First-principles data

crystal & symmetry & system & theory & remark & volume per atom [A^3/atom] & measured \\
\hline
FeRuBi$_2$O$_6$ & R3 & under biaxial strain of +2% in the (0001) plane & DFT (PBEsol) & - & 12.2 & - \\
copper dialuminide & I4/mmm & - & PET-MAD-S 1.6 (machine-learned potential) & - & 14.1 & CuAl2 (I4/mcm): volume 14.96 Å³/atom (diffraction) \\
Dy2Co7B3 & P6/mmm & - & DFT (PBE) & - & 11.6 & volume 11.73 Å³/atom (diffraction) \\
Ni$_2$FeMn & I$\bar{4}$m2 & -0.75% [100] uniaxial strain & MEAM (force field) & not the ground state & 11.6 & - \\
Ga$_5$AlP$_6$ & Cm & - & SevenNet-l3i5 (machine-learned potential) & - & 20.8 & - \\
MoSnS$_4$ & P3m1 & at p = 4 GPa & rev-vdW-DF2 & - & 18.8 & - \\
lanthanum lutetium oxide & P3m1 & under biaxial strain of +1.5% in the (0001) plane & DFT (PBEsol) & - & 14.3 & - \\
GaMnNi$_2$ & I4/mmm & +3% [100] uniaxial strain & DFT (PBEsol) & - & 11.7 & - \\
V$_3$CN$_2$ & C2/m & - & r2SCAN meta-GGA & - & 8.7 & - \\
CsCl-type iron monoaluminide & - & +1% [001] uniaxial strain & MACE-MPA-0 (machine-learned potential) & - & 11.7 & unstrained FeAl (Pm-3m): volume 12.32 Å³/atom (diffraction) \\
Sc3Ga2N5 & I4/mmm & -2.4% biaxial strain in the (001) plane & DFT (PBE) & - & 10.6 & - \\
ordered Sc$_{0.5}$In$_{0.5}$N & R$\bar{3}$m & - & DFT (PBE) & - & 12.3 & - \\
HgPb$_2$S$_2$Te & P3m1 & - & PBE+D3(BJ) & - & 30.2 & - \\
Ti$_2$PbSrO$_6$ & P4/mmm & under biaxial strain of -1% in the (001) plane & MACE-MPA-0 (machine-learned potential) & - & 12.2 & - \\
CaF2 & Fm-3m & - & PW91 & - & 13.9 & volume 13.59 Å³/atom (diffraction) \\
TiSnS4 & P3m1 & - & DFT-LDA & - & 20.0 & - \\
SnMgO$_2$ & P4mm & at p = 2 GPa & PET-OMat-S+D3(BJ) (machine-learned potential) & - & 15.6 & - \\
Zn$_5$MgO$_6$ & R3 & at p = 2 GPa & SevenNet-l3i5+D3(BJ) (machine-learned potential) & - & 11.9 & - \\
face-centered cubic aluminum & - & +1% [111] uniaxial strain & DFT (PBE) & - & 16.5 & unstrained Al (Fm-3m): volume 16.41 Å³/atom (diffraction) \\
ordered Zn$_{0.5}$Hg$_{0.5}$Se$_{0.5}$Te$_{0.5}$ & Pmm2 & under biaxial strain of +0.5% in the (100) plane & PBE+D3 & - & 28.7 & - \\
ZrNbSi2 & Pmc21 & - & DFT (PBE) & - & 16.6 & - \\
NbHfSi2 & Pmmn & - & PET-OMAD-S (machine-learned potential) & - & 16.4 & - \\
ordered AlSe$_{0.875}$S$_{0.125}$ & Pm & - & DFT-LDA & - & 23.6 & - \\
Cs2AuPBr6 & P4/mmm & - & r2SCAN meta-GGA & - & 31.9 & - \\